DFT results

Within DFT (PBE), Ge3Si3N8 (space group Pm) (+3% shear strain between [100] and [010]) is found to have a theoretical E_g of 3.10 eV.
NbW₂MoSe₈ (space group Pmm2) (+1% uniaxial deformation along [001]) was studied in GFN1-xTB (tight binding) (remark: doubtful: the average over energy may be far from the value at the Fermi level itself, and can even change the other way), where its D(E) averaged from about 0.4 eV below to about 0.4 eV above E_F equals 0.299 states/eV per atom.
Within PBEsol+D3(BJ), aluminium nitride (-0.8% biaxial strain parallel to (0001)) (remark: without LO-TO splitting) is found to have a highest Γ-point phonon frequency of 737 1/cm. Measurements on AlN (F-43m) find a highest zone-centre phonon of 646 cm⁻¹ (film, infrared spectroscopic ellipsometry).
Within DFT (PBEsol), Nowotny–Juza lithium zinc phosphide is found to have an isotropic Poisson ratio (VRH) of 0.190, a speed of sound (longitudinal, polycrystalline) of 6.184 km s⁻¹, an aggregate shear-wave velocity V_S of 3.827 km s⁻¹ and a Debye temperature Θ_D from the average sound velocity of 507.0 K.
Si5GeN8 (space group Pm) (+1.5% biaxial strain in the (001) plane) was studied in GFN1-xTB (tight binding), where its m_e* equals 0.96 m_e.
Within DFT (PBEsol), SbTaO₄ (space group Pmn2₁) is found to have a lowest optical-branch frequency at the BZ center (negative for an imaginary mode) of 33.64 1/cm, a ⟨ε_∞⟩ of 6.100 and a directionally averaged long-wavelength refractive index of 2.470. Experimentally, SbTaO4 (stibiotantalite, Pna21) has a refractive index of 2.46 (single crystal, at 589 nm, greatest principal value).
Within DFT (PBE), a 2D sheet of diantimony trisulfide is found to have a VBM depth below vacuum of 5.51 eV.
half-Heusler TaFeSb (space group F4̄3m) (-0.5% biaxial strain parallel to (001)) was studied in WC (remark: doubtful), where its m_e* equals 0.33 m_e.
GeC₅ (space group P3m1) (+1.2% biaxial strain parallel to (0001)) was studied in DFT (PBEsol), where its lowest optical-branch frequency at the BZ center (negative for an imaginary mode) equals 224.1 1/cm, its ⟨ε_∞⟩ equals 7.371, its directionally averaged long-wavelength refractive index equals 2.715 and its signed birefringence (n_ε − n_ω) equals -0.009.
ordered Ta₀.₅Nb₀.₅Sb (space group Imm2) was studied in PW91, where its mean atomic volume equals 21.4 A^3/atom.
Within GW (G₀W₀@PBEsol), sodium metabismuthate (space group R3̄c) is found to have a theoretical E_g of 1.16 eV. Experiment gives NaBiO3 (R-3) a band gap of 2.53 eV.
Within GLLB-SC, ordered W₀.₅Mo₀.₅O₃ (space group P4/mmm) (at 9 GPa) is found to have a theoretical smallest valence-to-conduction band gap at the same k-point of 1.591 eV.
In2PBr (space group R3m) was studied in DFT-LDA (remark: without LO-TO splitting), where its highest Γ-point phonon frequency equals 341 1/cm.
Ge3HfF10 (space group Pmmm) was studied in HSE06@PBE, where its theoretical smallest valence-to-conduction band gap at the same k-point equals 4.429 eV.
FeB-type TiSi (space group Pnma) (+2.4% biaxial strain in the (100) plane, other dimensions held) was studied in DFT (PBEsol), where its D(E) averaged from about 0.2 eV below to about 0.2 eV above E_F equals 0.338 states/eV per atom.
hcp Cu (space group P63/mmc) was studied in MACE-MPA-0 (machine-learned potential), where its lowest optical-branch frequency at the BZ center (negative for an imaginary mode) equals 105.1 1/cm.
Within rigid-ion Morse (force field), ordered Ge₀.₇₅Si₀.₂₅O₂ (space group R3̄) (+1.2% biaxial strain parallel to (0001)) is found to have a mean atomic volume of 8.8 A^3/atom.
Within DFT (PBE), ordered PbGe₀.₅Sn₀.₅ (space group P3m1) (remark: without LO-TO splitting) is found to have a highest Γ-point phonon frequency of 212 1/cm.
Cs₃TaO₈ (space group I4̄2m) (-1.5% biaxial strain parallel to (110)) was studied in r2SCAN meta-GGA, where its lattice strain perpendicular to the (110) planes equals 1.504 %.
TaWS₂Se₂ (space group P3m1) was studied in DFT-LDA, where its mean atomic volume equals 18.9 A^3/atom.
Within PET-OMAD-S (machine-learned potential), InSn₂N (space group P6₃/mmc) (remark: without LO-TO splitting) is found to have a highest Γ-point phonon frequency of 187 1/cm.
Within r2SCAN meta-GGA, Y₃In₂N₅ (space group R3̄m) is found to have a mean atomic volume of 13.8 A^3/atom.
ordered Ge₀.₆₂₅Si₀.₃₇₅ (space group P3m1) (+1.2% uniaxial deformation along [11̄00]) was studied in PET-MAD-S 1.6 (machine-learned potential), where its mean atomic volume equals 21.9 A^3/atom.
Within DFT (PBEsol), titanium orthosilicate (space group P2) (+2.25% uniaxial deformation along [010]) is found to have an energy relative to the unstrained structure of 0.860 meV atom⁻¹ and a uniaxial stress σ (positive in tension) of 0.929 GPa.
Within r2SCAN+D3(BJ), Ga₃P₂As (space group P3m1) (using the In₃P₂As cell parameters) (remark: doubtful: so small a gap may close between the k-points) is found to have a theoretical E_g of 0.04 eV.
Within DFT (PBEsol), SrPbTi₂S₆ (space group P4/mmm) (at 1 GPa) is found to have a lattice constant a of 4.690 Å, a cell length c of 9.394 Å, a density of 4.685 g/cm³, a nearest-neighbor distance averaged over all atoms of 2.539 Å, a smallest first-neighbour distance of lead of 3.305 Å and a maximum first-shell bond length around lead of 3.316 Å.
PbSi₂N₄ (space group I4̄2d) was studied in GFN1-xTB (tight binding), where its m_e* equals 0.56 m_e.
ordered Mg₀.₄Cd₀.₆O (space group Imm2) was studied in DFT (PBE), where its theoretical E_g equals 0.66 eV.
ordered Hg₃P₀.₅As₀.₅ (space group P6̄m2) was studied in PET-OMAD-S (machine-learned potential), where its formation energy from the elements equals 0.26 eV atom⁻¹.
Within PBE0, Zn2SSe (space group P3m1) is found to have a theoretical smallest valence-to-conduction band gap at the same k-point of 3.195 eV.
Within r2SCAN meta-GGA, ordered Hf₀.₅Zr₀.₅N (space group P4/mmm) is found to have a Debye temperature Θ_D from the average sound velocity of 580.4 K.
Within DFT (PBE), Nb₆CP₅ (space group P2/m) is found to have a D(E) averaged from about 0.4 eV below to about 0.4 eV above E_F of 0.567 states/eV per atom.